Simulation summary

[r²SCAN+rVV10] NaPaO3 [Pm-3m]: volume = 16.1 Å³/atom
[r²SCAN] Ba₄ZnSi₃ [No. 38]: volume = 32.8 Å³/atom
[r²SCAN] LaRhIn [No. 189]: volume = 23.2 Å³/atom
[r²SCAN+rVV10] CaMg₂Bi₂ [No. 164]: volume = 29.6 Å³/atom; vs expt.: volume = 29.76 Å³/atom (diffraction)
[r²SCAN+rVV10] CuCd2GaTe4 [I-4]: volume = 30.6 Å³/atom
[HSE] La8YSc7O24 [P-1]: volume = 13.5 Å³/atom
[r²SCAN] SrGe2O5 [Cmce]: volume = 11.4 Å³/atom
[r²SCAN] half-Heusler YAuSn: volume = 25.0 Å³/atom; vs expt.: YAuSn (P63mc): volume = 22.87 Å³/atom (diffraction)
[r²SCANh] PbY₁₆Zn₇S₃₂ [No. 215]: volume = 24.1 Å³/atom
[rev-vdW-DF2] Nb₂WSe₂S₄ [No. 8]: volume = 19.6 Å³/atom
[r²SCANh] alpha-SrTa₂O₆: volume = 13.1 Å³/atom; vs expt.: volume = 13.12 Å³/atom (diffraction)
[r²SCAN+rVV10] As₄Te₄ [No. 14]: volume = 30.3 Å³/atom
[r²SCAN] Nb₁₈CrGa₁₁ [No. 5]: volume = 16.8 Å³/atom
[r²SCAN] Na₄WO₅ [No. 2]: volume = 11.9 Å³/atom
[r²SCAN] Nb₃Mo₃Al₂ [No. 155]: volume = 16.2 Å³/atom
[HSE06+D3] Cu₂SnTe₂S [No. 36]: volume = 24.5 Å³/atom